Calculated properties

## Zr2Si3C3Sn2 (R3m)
DFT (LDA) results
ρ: 5.645 g cm⁻³
mean distance to the closest neighbouring atom: 2.171 Å
a-axis length: 3.171 Å
c: 54.73 Å
average Zr-site bond length (first coordination sphere): 3.014 Å

## ordered Mg0.5Hg0.5Se5 (C2/m)
DFT-PBE results
remark: doubtful: it includes the strain energy of another functional's geometry
ΔEf: -0.1 eV per atom

## T1-phase NaNbO3, (001) in-plane biaxial strain of -3%
DFT-PBEsol results
mean atomic volume: 11 Å³/atom
expt.: unstrained NaNbO3 (Pbcm): volume = 11.88 Å³/atom (diffraction)

## LuTaO4 (P2/c)
DFT (LDA) results
remark: doubtful: it includes the strain energy of another functional's geometry
ΔEf: -3.6 eV per atom

## Hg3SSeTe (P3m1)
SevenNet-0 (machine-learned potential) results
ΔEf: -0.2 eV per atom

## KBe2BO3F2 (R-3c), +2.4% uniaxial strain along [0001], other dimensions held
DFT-PBEsol results
mean distance to the closest neighbouring atom: 1.603 Å
min. F–1NN distance: 1.536 Å
longest F–X distance (X = first-shell neighbor): 1.536 Å

## MnAl2O4 spinel (Fd-3m)
DFT-PBEsol results
effective mass of electrons: 0.37 m0

## ordered Sn0.4Si0.6 (Cm), (001) in-plane biaxial strain of +2%
DFT-PBE results
mean atomic volume: 27 Å³/atom

## gamma-GeTe
DFT (LDA) results
calculated electronic band gap: 0.0 eV
expt.: GeTe (R3m): optical gap = 0.8 eV (crystalline, approximate absorption edge, probably Burstein-shifted above the true gap)

## HfMo2CN2 (P3m1), at 2 GPa
DFT-r2SCAN results
mean atomic volume: 12 Å³/atom

## Ge4Si (C2/m), +1.6% biaxial strain in the (100) plane
DFT-PBE results
a-axis length: 13.38 Å
unit-cell parameter b: 4.101 Å
c: 10.04 Å
ρ: 4.452 g cm⁻³
mean distance to the closest neighbouring atom: 2.460 Å
min. Si–1NN distance: 2.382 Å

## Si2GeO6 (C222)
DFT-PBEsol results
remark: doubtful
orientationally averaged effective hole mass (harmonic average): 2.988 m0

## rock-salt CdTe
DFT-PBE results
near-Fermi-level density of states (DOS, window half-width ≈ 0.2 eV): 0.421 states/eV per atom
mean carrier speed at the Fermi energy: 5.739 10⁵ m/s

## Mo2S2SeTe (Pm)
PBE+D3(BJ) results
effective mass of electrons: 0.70 m0

## W6MoN7 (P-6m2), (11-20) in-plane biaxial strain of +2%
DFT-r2SCAN results
near-Fermi-level density of states (DOS, window half-width ≈ 0.4 eV): 0.525 states/eV per atom
energy difference ΔE with respect to the unstrained lattice: 19.09 meV atom⁻¹
mean biaxial stress (tension positive): 14.62 GPa

## NbPI (P-6m2)
DFT (LDA) results
near-Fermi-level density of states (DOS, window half-width ≈ 0.2 eV): 0.977 states/eV per atom